DFT results

Cs2TlNiF6 (space group Fm-3m) was studied in DFT-LDA (remark: without LO-TO splitting), where its highest optical phonon frequency at Γ equals 459 1/cm. Within DFT (PBEsol), LiMgPtSn (space group F-43m) (remark: without LO-TO splitting) is found to have a highest optical phonon frequency at Γ of 346 1/cm. Within PET-MAD-S 1.6 (machine-learned potential), Li2MgZrO4 (space group I-4m2) (ε_[001] = +1.6%, uniaxial) (remark: without LO-TO splitting) is found to have a highest optical phonon frequency at Γ of 539 1/cm. TiSn3S8 (space group R-3m) (lattice parameters set to HfSn3S8 values) was studied in DFT (PBE) (remark: without LO-TO splitting), where its highest optical phonon frequency at Γ equals 308 1/cm. tetragonal tin monophosphide was studied in DFT (PBE) (remark: without LO-TO splitting), where its highest optical phonon frequency at Γ equals 230 1/cm. Within DFT (PBE), LiNiAl2 (space group Fm-3m) (pressurized to 4 GPa) (remark: without LO-TO splitting) is found to have a highest optical phonon frequency at Γ of 494 1/cm. Within SevenNet-l3i5 (machine-learned potential), TaNbC2 (space group P-6m2) (+1.6% biaxial strain in the (0001) plane, other dimensions held) (remark: without LO-TO splitting) is found to have a highest optical phonon frequency at Γ of 596 1/cm. Cu5AgSn2 (space group Pmm2) was studied in MACE-MPA-0 (machine-learned potential) (remark: without LO-TO splitting), where its highest optical phonon frequency at Γ equals 187 1/cm. Within MACE-MPA-0 (machine-learned potential), FeCoPt (space group P3m1) (remark: without LO-TO splitting) is found to have a highest optical phonon frequency at Γ of 229 1/cm. indium antimonide ((001) in-plane biaxial strain of +3%) was studied in DFT (PBEsol) (remark: doubtful: differences from other cells or methods may come from unequal k-meshes, smearings or other settings; without LO-TO splitting), where its highest optical phonon frequency at Γ equals 168 1/cm. In experiments on unstrained InSb (zinc blende, F-43m), the highest zone-centre phonon is 180 cm⁻¹ (Raman spectroscopy). Within DFT (PBE), tin dioxide (space group P3_221) (lattice parameters set to TiO2 values) (remark: without LO-TO splitting) is found to have a highest optical phonon frequency at Γ of 768 1/cm. In experiments on unstrained SnO2 (rutile, P42/mnm), the highest zone-centre phonon is 776 cm⁻¹ (B2g Raman). Within PET-OMat-S (machine-learned potential), Al2AsSb (space group P-4m2) (remark: without LO-TO splitting) is found to have a highest optical phonon frequency at Γ of 349 1/cm. TlGaF4 (space group I-4m2) was studied in r2SCAN meta-GGA (remark: without LO-TO splitting), where its highest optical phonon frequency at Γ equals 609 1/cm. Ba2PbHfO6 (space group P4/mmm) was studied in MACE-MPA-0 (machine-learned potential) (remark: without LO-TO splitting), where its highest optical phonon frequency at Γ equals 681 1/cm. anti-NiAs-type niobium nitride (ε_[0001] = +1.6%, uniaxial) was studied in DFT (PBE) (remark: without LO-TO splitting), where its highest optical phonon frequency at Γ equals 618 1/cm. Within Stillinger-Weber (force field), a sheet of MoSeTe (-1.5% uniaxial strain along a shortest lattice vector) (remark: without LO-TO splitting) is found to have a highest optical phonon frequency at Γ of 379 1/cm. Within MACE-MPA-0 (machine-learned potential), RhCo3Si4 (space group R3) (remark: without LO-TO splitting) is found to have a highest optical phonon frequency at Γ of 419 1/cm. CoAg2Cu (space group Pmm2) was studied in EAM (force field) (remark: without LO-TO splitting), where its highest optical phonon frequency at Γ equals 213 1/cm. Within DFT (PBEsol), CuPt-ordered InGaSb2 (space group R3m) ((0001) in-plane biaxial strain of -2%) (remark: without LO-TO splitting) is found to have a highest optical phonon frequency at Γ of 210 1/cm. Within DFT (PBEsol), rock-salt scandium nitride (space group Fm-3m) (shear strain of +2.25% between the [110] and [001] directions) (remark: without LO-TO splitting) is found to have a highest optical phonon frequency at Γ of 309 1/cm. In the lab, ScN (Fm-3m) shows a highest zone-centre phonon of 340.7 cm⁻¹ (film, spectroscopic ellipsometry). Cd2SeTe (space group P-4m2) was studied in Stillinger-Weber (force field) (remark: without LO-TO splitting), where its highest optical phonon frequency at Γ equals 242 1/cm. Within MACE-MPA-0 (machine-learned potential), Cd4S3Te (space group P3m1) (remark: without LO-TO splitting) is found to have a highest optical phonon frequency at Γ of 267 1/cm. NaAuTe (space group P6_3/mmc) (ε_[0001] = -0.5%, uniaxial) was studied in MACE-MPA-0 (machine-learned potential) (remark: without LO-TO splitting), where its highest optical phonon frequency at Γ equals 141 1/cm. silicon-XII ((0001) in-plane biaxial strain of -2%) was studied in DFT (PBEsol) (remark: without LO-TO splitting), where its highest optical phonon frequency at Γ equals 511 1/cm. Experiment gives unstrained Si (diamond cubic, Fd-3m) a highest zone-centre phonon of 520 cm⁻¹ (single crystal, micro-Raman). RbNbSe3 (space group Amm2) was studied in DFT (PBEsol) (remark: without LO-TO splitting), where its highest optical phonon frequency at Γ equals 286 1/cm. Si2GeN4 (space group P2_1/m) (ε_[010] = +2%, uniaxial) was studied in DFT (PBEsol) (remark: without LO-TO splitting), where its highest optical phonon frequency at Γ equals 999 1/cm. WRu (space group P-6m2) was studied in DFT (PBEsol) (remark: without LO-TO splitting), where its highest optical phonon frequency at Γ equals 168 1/cm. Within DFT-LDA, RuFeTe4 (space group P2/m) (+2% uniaxial strain along [010], other dimensions held) (remark: without LO-TO splitting) is found to have a highest optical phonon frequency at Γ of 273 1/cm. beta-indium monoselenide (space group P6_3/mmc) ((0001) in-plane biaxial strain of +1.6%) was studied in MACE-MPA-0+D3(BJ) (machine-learned potential) (remark: without LO-TO splitting), where its highest optical phonon frequency at Γ equals 214 1/cm. As measured, unstrained InSe (P63/mmc) has a highest zone-centre phonon of 227 cm⁻¹ (micro-Raman at room temperature). In3PNSb (space group Imm2) was studied in MACE-MPA-0 (machine-learned potential) (remark: without LO-TO splitting), where its highest optical phonon frequency at Γ equals 383 1/cm. Within MACE-MPA-0 (machine-learned potential), Ge3Zr2HfO9 (space group P-3m1) (remark: without LO-TO splitting) is found to have a highest optical phonon frequency at Γ of 877 1/cm. Within r²SCAN+rVV10, hafnium ditelluride (space group P-3m1) (uniaxial [1-100] strain of -4.5%, laterally clamped) (remark: without LO-TO splitting) is found to have a highest optical phonon frequency at Γ of 188 1/cm.